Calculated properties

Compound & Space group & System & Theory & Result & expt. \\
\hline
Si5Ge3 & P-43m & at 2 GPa & r²SCAN & length of lattice vector a 5.479 Å; D$_{calc}$ 3.617 g/cm³; nearest-neighbor distance averaged over all atoms 2.361 Å & - \\
beta-lithium beryllium silicate & - & +0.75% uniaxial strain along [010] & GGA-PBEsol & length of lattice vector a 4.698 Å; unit-cell parameter b 4.980 Å; c-axis lattice parameter 7.682 Å; D$_{calc}$ 2.685 g/cm³; nearest-neighbor distance averaged over all atoms 1.717 Å; distance from oxygen to the closest atom in its first coordination shell 1.639 Å & Li2BeSiO4 (Pc): a = 4.702 Å (single crystal, single-crystal X-ray diffraction, on the paper's own axes); unstrained Li2BeSiO4 (liberite, Pc): density 2.69 g/cm³ (measured specific gravity) \\
Co$_2$Ni$_3$Si$_{10}$ & C2/m, #12 & - & GGA-PBE & length of lattice vector a 12.64 Å; unit-cell parameter b 3.808 Å; c-axis lattice parameter 9.344 Å; D$_{calc}$ 4.881 g/cm³; nearest-neighbor distance averaged over all atoms 2.316 Å; angle between the a and c axes of the conventional cell 119.6 degrees & - \\
WSnS$_4$ & Pmn2$_1$, #31 & - & rev-vdW-DF2 & length of lattice vector a 3.450 Å; unit-cell parameter b 6.586 Å; c-axis lattice parameter 11.36 Å; D$_{calc}$ 5.542 g/cm³; nearest-neighbor distance averaged over all atoms 2.420 Å & - \\